| formula | symmetry | system | lab value | method | remark | result |
|---|---|---|---|---|---|---|
| zinc-blende InSb | F-43m | +1% uniaxial strain along [111] | unstrained InSb (F-43m): volume = 33.85 Å³/atom (diffraction) | r2SCAN meta-GGA | - | volume 35.4 Å³/atom |
| hexagonal Cu₆GaBi | P6̄m2 | -1% biaxial strain in the (0001) plane | - | PET-OMat-S (machine-learned potential) | - | volume 14.3 Å³/atom |
| rhombohedral Ga₂Al₃As₄Sb | R3m | - | - | DFT (PBE) | - | lattice constant a 4.125 Å; lattice constant c 50.57 Å; density 4.292 g/cm³; mean distance to the nearest neighbour 2.502 Å |
| tetragonal GaAl₂Sb₃ | I4̄m2 | - | - | DFT (PBEsol) | - | lowest optical phonon at the zone centre (negative if imaginary) 53.30 cm⁻¹ |
| rutile-type ZrO₂ | - | -2.25% biaxial strain in the (001) plane, other dimensions held | unstrained ZrO2 (monoclinic, P21/c): smallest direct gap = 5.3 eV (electron energy loss spectroscopy) | HSE06@PBE | - | calculated smallest direct gap 5.728 eV |
| tetragonal Li₂PbGeS₄ | I4̄ | - | Li2PbGeS4 (tetragonal, I-42m): density = 4.244 g/cm³ (173 K, calculated from X-ray cell) | DFT (PBEsol) | - | density 3.721 g/cm³; mean distance to the nearest neighbour 2.364 Å; lattice constant a 5.743 Å; lattice constant c 11.42 Å; mean distance from the S site to its 4 nearest neighbours 2.501 Å |
| monoclinic VHfF₇ | P2₁ | - | - | r2SCAN meta-GGA | - | largest spin moment on one atom 1.870 μB |
| rocksalt NaBr | - | - | band gap = 7.5 eV (NaCl structure) | GW (G0W0 from PBE) | - | calculated smallest direct gap 6.852 eV |
| Sb2MnFeO6 | R3 | - | - | PET-OMat-S (machine-learned potential) | not the ground state | lowest optical phonon at the zone centre (negative if imaginary) -329.9 cm⁻¹ |
| monoclinic Ni₃Cu₃Sn₂ | Pm | +1% uniaxial strain along [100] | - | DFT (PBEsol) | - | density of states within about 0.2 eV of the Fermi level 0.500 states/eV per atom; energy relative to the unstrained cell 0.454 meV/atom; uniaxial stress, positive in tension 1.112 GPa |
| Tl3SbS3 | R3m | +2.25% uniaxial strain along [11-20] | - | SevenNet-0 (machine-learned potential) | - | energy relative to the unstrained cell 0.167 meV/atom; uniaxial stress, positive in tension 0.094 GPa |
| rhombohedral Mn₂NiCu | R3m | - | - | SCAN | doubtful: it includes the strain energy of another functional's geometry | formation energy 0.29 eV/atom |
| tetragonal PtPdAu₆ | P4/mmm | - | - | MACE-MPA-0 (machine-learned potential) | - | formation energy -0.02 eV/atom |
| tetragonal HfTiSi₂O₈ | I4̄m2 | on the lattice of HfSnSi2O8 | - | mBJ | - | calculated smallest direct gap 3.295 eV |
| Ca4Bi2PN | Amm2 | on the lattice of Sr4Bi2PN | - | LDA+SOC | - | density of states within about 0.2 eV of the Fermi level 0.272 states/eV per atom |
| rhombohedral Ca₂PI | R3̄m | +2.4% uniaxial strain along [11-20] | - | WC | doubtful | mean electron effective mass 0.48 m_e |
| monoclinic PbNaAgSnSe₄ | C2 | at 2 GPa | - | DFT (PBE) | - | lattice constant a 10.62 Å; lattice constant b 7.560 Å; lattice constant c 7.534 Å; density 5.966 g/cm³; mean distance to the nearest neighbour 2.677 Å; mean distance from the Pb site to its 8 nearest neighbours 3.339 Å |
| MoSiAs | P4/nmm | - | - | PET-OMAD-S (machine-learned potential) | without LO-TO splitting | highest zone-center phonon frequency 445 cm-1 |
| trigonal VSnSe₂S₂ | P3m1 | -3% uniaxial strain along [1-100] | - | PBE+D3(BJ) | - | mean transverse strain 0.998 % |
| monoclinic SnSSe | Cm | - | SnSSe (alloy, P-3m1): band gap = 1.59 eV (nanostructure, diffuse reflectance) | PBE+D3(BJ) | doubtful: the k-points may have missed a band edge, or a crossing of bands | calculated band gap 0.71 eV |
| rhombohedral B₅P₃As₂ | R3m | - | - | DFT-LDA | - | lowest optical phonon at the zone centre (negative if imaginary) 109.0 cm⁻¹ |
| monoclinic MgAl | P2/m | +0.5% uniaxial strain along [001] | - | MEAM (force field) | - | energy relative to the unstrained cell 0.108 meV/atom; uniaxial stress, positive in tension 0.347 GPa |
| hexagonal YGa₂ | P6/mmm | - | volume = 21.10 Å³/atom (diffraction) | DFT (PBEsol) | - | volume 20.2 Å³/atom |
| pilsenite (Bi4Te3) | R-3m | - | - | rVV10 | - | formation energy -0.16 eV/atom |